DFT results

[r2SCAN] Ti5Al2 (Cmmm): formation energy from the elements = -0.22 eV atom⁻¹
[r2SCAN] BaMnBiSb (Imm2): average volume per atom = 32.2 Å3/atom
[r2SCAN+D4] P4O9 (R-3): crystal lattice energy = 123.1 kJ mol⁻¹
[r2SCAN] Na3FeP2 (Ibam): formation energy from the elements = -0.47 eV atom⁻¹
[r2SCAN+U] Na3Cr5O8 (R-3m): formation energy from the elements = -2.17 eV atom⁻¹
[r2SCAN+rVV10] SbF3 (Pm-3m): average volume per atom = 21.1 Å3/atom; vs expt.: SbF3 (Ama2): volume = 16.76 Å³/atom (diffraction)
[r2SCAN] delafossite CuTaN2 (R-3m): crystal density = 9.14 g/cm3, energy relative to competing phases = 147 meV/atom, cohesive energy of the solid = 6.04 eV atom⁻¹
[r2SCAN+rVV10] Mn2CrTi2N5 (R3m): formation energy from the elements = -1.21 eV atom⁻¹